First-principles data

BaAs3 in C2/m | DFT-r2SCAN | lattice constant a: 10.22 Å | lattice constant b: 7.837 Å | lattice constant c: 6.100 Å | density: 5.360 g/cm³ | mean distance to the nearest neighbour: 2.661 Å | β of the conventional cell: 113.3 °; vs experimental value: a = 10.162 Å (quoted crystal data, on the paper's own axes)
MoNi5 in P-62m | r²SCAN+rVV10 | volume: 11 Å³/atom
W2Si in Fddd, (010) face, 8.4 Å slab | MACE-MPA-0 (machine-learned potential) | surface energy: 2.4 J/m2
ε-tantalum nitride in P-62m, nickel at the tantalum position (Ni_Ta) (6-fold site), 1 out of 18 | DFT-r2SCAN | lattice constant a: 5.206 Å | lattice constant c: 2.902 Å | change in volume per atom: -0.052 %
CoGaSn in F-43m, aluminum at the gallium position (Al_Ga), 1 out of 8 | revTPSS | density of states within about 0.4 eV of the Fermi level: 0.692 states/eV per atom
Hf2AlN in R-3m, neutral vacant hafnium site (Va_Hf), supercell of 28 atoms | DFT-r2SCAN | mean outward shift of the defect site's first shell of neighbours: 0.082 Å | largest shift of a host atom: 0.117 Å
Sc3CoGa3Sn2 in P-62m | r²SCAN-L | density of states within about 0.2 eV of the Fermi level: 0.457 states/eV per atom
YCo2Zn in R3m, neutral zinc antisite on the cobalt site (Zn_Co) (site 1 of 2), supercell of 32 atoms | DFT-PBEsol | density of states within about 0.4 eV of the Fermi level: 0.936 states/eV per atom | spin polarisation near the Fermi level: -25.69 % | net spin moment of the cell: 15.38 μB | largest spin moment on one atom: 1.250 μB
ScInCrF6 in C2, (100) surface, 11.6 Å film | PBEsol+U | largest spin moment on one atom: 3.793 μB
Ge2PtS2Te2, neutral vacant germanium site (Va_Ge) in a sheet, 35-atom simulation cell, with respect to the elemental phases | DFT-PBEsol | formation energy: 2.6 eV
YNiAl3 in Pnma | r²SCAN+rVV10 | density of states within about 0.4 eV of the Fermi level: 0.419 states/eV per atom
Rb2TeCl2Br4 in I4/m, (101) face, 6.1 Å slab | DFT-r2SCAN | ionization energy: 6.3 eV
BaCu2Sb2 in P4/nmm, (100) face, 6.9 Å slab | HISS | work function: 4.1 eV
hexagonal perovskite Ba5Nb4O15, aluminum at the niobium position (Al_Nb) (3-fold site), 1 out of 4 | DFT-PBEsol | net spin moment of the cell: 2 μB | largest spin moment on one atom: 0.561 μB
Hf2TiN2 in C2/m | DFT-HSE06 | density of states within about 0.2 eV of the Fermi level: 0.271 states/eV per atom
Mn6SiGeC2 in I-42m | DFT-HSE06 (remark: doubtful) | formation energy: 0.1 eV/atom
langasite-type Ca3Al3Si2TaO14, germanium at the aluminum position (Ge_Al), 1 out of 9 | DFT-PBEsol (remark: doubtful: the cell isn't fully relaxed) | substitution energy: 5.3 eV
CdZnS2 in Pmn21, (100) surface, 7.9 Å film | r²SCAN+D3(BJ)+SOC (remark: doubtful: it includes the strain energy of another functional's geometry) | surface energy: 0.5 J/m2
VTaMo2O10 in P4mm, niobium at the molybdenum position (Nb_Mo), 1 out of 4 | HSE12 | net spin moment of the cell: 2.998 μB | largest spin moment on one atom: 0.836 μB
CuMn2Se4 in Fd-3m, neutral selenium antisite on the copper site (Se_Cu), 28-atom simulation cell, with respect to the elemental phases | r²SCAN+rVV10 (remark: doubtful: it includes the strain energy of another functional's geometry) | formation energy: 1.8 eV
Ti5C3Si2 in C2/m | DFT-HSE06 | theoretical band gap: 0.0 eV
KAlS2 in C2/c, (001) face, 5.1 Å slab | MS-PBEl (remark: doubtful: it includes the strain energy of another functional's geometry) | surface energy: 0.3 J/m2
RbIrPoO6 in P312 | DFT-PBEsol | shear modulus (Hill average): 18.76 GPa | Young's modulus (Hill average): 49.32 GPa | elastic constant C11: 119.6 GPa | elastic constant C12: 70.66 GPa | elastic constant C13: 17.87 GPa | elastic constant C33: 38.30 GPa
In2TeMoO8 in Cmmm | MACE-MPA-0 (machine-learned potential) | volume: 13 Å³/atom
Mg4Au3Cu in R-3m | DFT-r2SCAN | density of states within about 0.4 eV of the Fermi level: 0.273 states/eV per atom
TaRu2Fe in Fm-3m, (110) face, 6.5 Å slab | DFT (LDA) | net magnetic moment: 0.9 μB/atom
VW2B2 in P4/mbm, Sn substituting for V, 1 in 6 | DFT-PBEsol | substitution energy: 4.2 eV
Ga8P3As4Sb in Pm, neutral vacant gallium site (Va_Ga) (site 3 of 8), 32-atom simulation cell, with respect to the elemental phases | DFT-HSE06 (remark: doubtful: it includes the strain energy of another functional's geometry) | formation energy: 3.6 eV
Hf2ZrS2Se4 in C2/m, two-dimensional structure, N = 2 layers | rVV10 | electron affinity: 5.2 eV
InGa2AsSb2 in Imm2, (010) surface, 12.9 Å film | DFT-HSE06 | electron affinity: 3.9 eV
La6Ir2CoAu in R3, ruthenium at the iridium position (Ru_Ir) (next to 1 Au and 6 La), 1 out of 6 | DFT-r2SCAN | density of states within about 0.4 eV of the Fermi level: 0.766 states/eV per atom
cotunnite hafnium oxide in Pnma | MACE-MPA-0 (machine-learned potential) | formation energy: -3.6 eV/atom; vs experimental value: HfO2 (monoclinic, P21/c): formation enthalpy -1144.7 kJ/mol (298 K)